Computed values

| Formula | Space group | experiment | Functional | Remark | Result |
|---|---|---|---|---|---|
| Ce1 Mn1 Na1 O6 W1 | No. 160 | - | r2SCAN+U | - | mean atomic volume 12.9 A^3/atom |
| Ce6 Mg23 Si1 | No. 225 | volume = 25.86 Å³/atom (298 K, diffraction) | DFT-r2SCAN | - | mean atomic volume 25.8 A^3/atom |
| Ca6 Ga2 Sn1 | No. 71 | - | DFT-r2SCAN | - | formation energy from the elements -0.48 eV atom⁻¹ |
| Co3 Ge1 Ta2 | No. 194 | - | DFT-r2SCAN | metallic, and in good metals electrons carry most of the heat | Pugh ratio (K/G) 2.03; longitudinal wave speed c_L 5.29 km/s; transverse speed of sound 2.88 km/s; average sound velocity 3.21 km/s; θ_Debye 408 K; κ_L,min 1.1 W/mK |